| Compound | Symmetry | Theory | Atomic volume [Å³/atom] | measured |
|---|---|---|---|---|
| alpha-anhydrous cadmium sulfate | - | GGA-PBE | 13.1 | volume 12.12 Å³/atom (diffraction) |
| CaFe4Sb12 | Im-3 | r2SCAN0 | 23.8 | - |